Simulation summary

ReMoS$_6$ in #123, P = 4 GPa / LDA (remark: doubtful) / DOS within ~0.2 eV of E$_F$ 0.789 states/eV per atom
Ge2SbGaTe5 in P3m1 / r2SCAN+rVV10 (remark: doubtful: it includes the strain energy of another functional's geometry) / formation energy per atom -0.1 eV/atom
W$_2$Te$_3$S, two-dimensional structure / HSE / calculated VBM–CBM gap 1.8 eV
CoIr$_2$ in #164 / LDA / magnetic moment 0.4 Bohr magnetons per atom
PdPtTe$_2$ in #164 / GGA-PBEsol / atomic volume 21 Å³/atom
HfZrMo4N6 in R3 / BLYP / DOS within ~0.4 eV of E$_F$ 0.422 states/eV per atom
Cu$_2$ScGaO$_4$ in #164 / GGA-PBEsol / lowest zone-centre optic mode frequency (negative when imaginary) 42.94 1/cm
Tl$_2$ClBr in #123 / GGA-PBEsol / lattice parameter along the a axis 4.557 Å / cell length c 6.457 Å / ρ 6.490 g/cc / mean nearest-neighbor separation 3.223 Å
α-cristobalite silica in #96, +4.5% [001]/[100] shear strain / LDA / low-frequency dielectric constant 4 [experimental value: unstrained SiO2 (cristobalite, P41212): static permittivity 3.81 (ceramic, microwave frequency)]
Pd$_4$HfSi in #59 / r²SCAN (remark: doubtful: it includes the strain energy of another functional's geometry) / formation energy per atom -0.6 eV/atom
Al$_2$PAs in #160 / MACE-MPA-0 (machine-learned potential) / G$_{VRH}$ 39.02 GPa / VRH Young's modulus 102.4 GPa / ΔE (vs. Cc phase) 7.77 meV/atom
WMo2 in Fmmm / r²SCAN / DOS within ~0.2 eV of E$_F$ 0.492 states/eV per atom / Fermi-surface average of v$_F$ 7.947 10⁵ m/s
InGaAlN$_3$ in #156, biaxial ε$_∥$ = -0.75%, (0001) plane / GGA-PBE / atomic volume 13 Å³/atom
ZrSi5N8 in Pm / HSE06@PBE / calculated minimum vertical band gap 4.091 eV
hexagonal InGaO$_3$, P = 3 GPa / GGA-PBEsol / atomic volume 11 Å³/atom [experimental value: InGaO3 (P63/mmc) at ambient pressure: volume 11.42 Å³/atom (diffraction)]
t-hafnium oxide / GGA-PBE (remark: doubtful: it includes the strain energy of another functional's geometry) / formation energy per atom -3.6 eV/atom [experimental value: HfO2 (monoclinic, P21/c): formation enthalpy -1144.7 kJ/mol (298 K)]
Ag$_2$CuSn in #25 / PBEsol+SOC / DOS within ~0.2 eV of E$_F$ 0.277 states/eV per atom
NiCu$_2$Zn in #123, under uniaxial strain of +1.6% in the [110] direction / revPBE / DOS within ~0.2 eV of E$_F$ 0.287 states/eV per atom / Fermi-surface average of v$_F$ 6.341 10⁵ m/s
Ca$_3$SiO in #74, biaxial ε$_∥$ = +2%, (001) plane / GGA-PBE / largest Ca–ligand distance in the first coordination shell 2.426 Å / lattice strain perpendicular to the (001) planes -0.932 %
CdCoO$_2$ in #115 / GGA-PBEsol (remark: not the ground state) / DOS within ~0.2 eV of E$_F$ 0.501 states/eV per atom / Fermi-surface average of v$_F$ 1.650 10⁵ m/s / spin polarisation near the Fermi level -90.48 % / G$_{VRH}$ 16.53 GPa / VRH Young's modulus 47.51 GPa / second-order elastic constant C$_{11}$ 179.0 GPa
CuCrHfSe4 in P2/m, -1% uniaxial strain along [001] / GGA-PBEsol / calculated VBM–CBM gap 0.0 eV
Hf$_2$Br$_3$Cl$_3$ in #8, biaxial ε$_∥$ = +2%, (001) plane / PBE+D3(BJ) / atomic volume 27 Å³/atom
TlF, sheet / GLLB-SC / CBM effective mass 0.39 mₑ
Ge$_7$Si in #156, biaxial ε$_∥$ = -0.5%, (0001) plane / GGA-PBE / lattice strain perpendicular to the (0001) planes 0.167 %
Co$_2$Pt$_3$PdNi$_2$ in #25, biaxial ε$_∥$ = -2%, (100) plane / GGA-PBE / atomic volume 13 Å³/atom
SnZnSe$_2$ in #140 / GGA-PBE / DOS within ~0.4 eV of E$_F$ 0.422 states/eV per atom
GeZrO4 in P4/mmm / GGA-PBE / calculated VBM–CBM gap 0.0 eV
TiRhCoAl in #47 / GGA-PBEsol / magnetic moment 0.1 Bohr magnetons per atom
Li$_2$CuP in #63 / PET-OMat-S (machine-learned potential) / compression modulus 43 GPa
Cu$_2$GaAlSe$_4$ in #82, under uniaxial strain of -0.5% in the [001] direction / GGA-PBE / lattice parameter along the a axis 5.675 Å / cell length c 11.16 Å / ρ 4.987 g/cc / mean nearest-neighbor separation 2.438 Å / minimum first-shell distance around Se 2.433 Å / largest Se–ligand distance in the first coordination shell 2.467 Å
MoCoSi in #216 / SevenNet-0 (machine-learned potential) (remark: without LO-TO splitting) / highest Γ-point phonon frequency 292 1/cm
Cd$_5$ZnS$_2$Se$_4$ in #156 / LDA / hole eff. mass (directional harmonic avg.) 0.188 mₑ